DFT results

* Al2BiYO6 [R3]: HSE06, of the electrons alone, at long wavelengths birefringence Δn 0.023, refractive index n 2.150
* LiMgN [F-43m]: HSE ΔHf -0.67 eV/atom
* ErGa3 [Pm-3m]: GGA-PBEsol PBEsol orientation-averaged coefficient of linear thermal expansion α at 300 K in the full quasiharmonic approximation 19.6 ppm/°C, proportion of the expansion from γ > 0 modes offset by γ < 0 modes at 300 K in PBEsol 0.0 %
* half-Heusler SnInLi [F-43m]: r²SCAN width of the hyperbolic energy window 0.00 eV, chroma √(a*² + b*²) 5, L* colour parameter 76, a* value 2, b* (yellowness/blueness) -5, integrated solar absorptance A_sol of an optically flat surface 47 %
* SnAuSb [P63/mmc]: r²SCAN density 9.71 g/cm^3, E_hull (compound itself excluded from the hull) 64 meV/atom, atomization energy per atom 3.13 eV/atom, DOS(EF) 0.39 per eV per atom
* Zn4SbPI2 [I-4]: at 0 K, r2SCAN+rVV10 maximum rij^S 9.22 pm/V, clamped Pockels figure of merit n³r maximised over direction 174.0 pm/V, maximum clamped EO figure of merit n³r/εr (εr in the field direction) 14.17 pm/V
* PbP2O6 [C2]: r²SCAN (remark: without LO-TO splitting) highest Γ-point phonon frequency 1242 cm⁻¹
* TlI-type silver chloride [Cmcm]: HSE calculated electronic band gap 1.86 eV; vs experimental value: AgCl (Fm-3m): band gap 3.0 eV
* BePH [P4/nmm]: r²SCAN mean atomic volume 13.4 Å^3/atom
* Mo7Sc [Im-3m]: time-dependent LDA TDDFT principal electron energy-loss peak position 24.2 eV
* Mg2AlSi3 [P4/mmm]: r²SCAN density 2.69 g/cm^3, E_hull (compound itself excluded from the hull) 318 meV/atom, atomization energy per atom 3.29 eV/atom, DOS(EF) 0.37 per eV per atom
* ZnCd2TeO6 [R3]: r2SCAN+rVV10 CBM effective mass 0.24 m₀
* Al3ScC2O2 [R-3m]: r²SCAN magnetization M 0.00 μB per atom
* KSrSb [Pnma]: r2SCAN+rVV10 ΔHf -0.98 eV/atom
* ZnS2C2N2 [Fdd2]: r²SCAN ε∞ (r2SCAN) 2.38
* Al3Ni5Hf5Sb2 [C2]: r²SCAN vF (rms) 0.97 10⁵ m/s
* PbNaF3 [P63]: r²SCAN density 5.81 g/cm^3, atomization energy per atom 3.96 eV/atom
* Tc2NbHf3Ge3 [Amm2]: GGA-PBEsol mean atomic volume 16.6 Å^3/atom
* LiRuAs [P4/nmm]: r2SCAN+rVV10 min. plasma freq. over all directions 1.08 eV, ħω_p (largest principal component) 3.83 eV, vF (rms) 4.47 10⁵ m/s, bulk resistivity times mean free path, ρ0λ 22.7 10⁻¹⁶ Ω m², ρ × λ (best axis) 15.7 10⁻¹⁶ Ω m², ρλ along the worst axis 212.6 10⁻¹⁶ Ω m²
* NaCaBO3 [C2/c]: r²SCAN density 2.76 g/cm^3, atomization energy per atom 5.71 eV/atom
* Y2InAl [Fm-3m]: r²SCAN mean atomic volume 25.0 Å^3/atom
* PtLi2Si [F-43m], pH: 7: a Pourbaix diagram (r2SCAN, with tabulated energies of ions and oxides) Pourbaix decomposition energy at pH 7 and 0 V 1.80 eV/atom, proportion of atoms other than O and H forming aqueous or gaseous species at 0 V and pH 7 75 %, PBR based on oxygen-containing solid products (pH 7, 0 V) 0.0
* Li2KPS4 [I-42m]: r²SCAN ΔHf -1.13 eV/atom
* BeMgGeSe4 [I-4], temperature: 300, carriers: holes, doping: 19: phonons at Γ and the response to a field (r2SCAN+rVV10) ε_static as supplied to AMSET 8.3, effective phonon energy for polar optical scattering 37 meV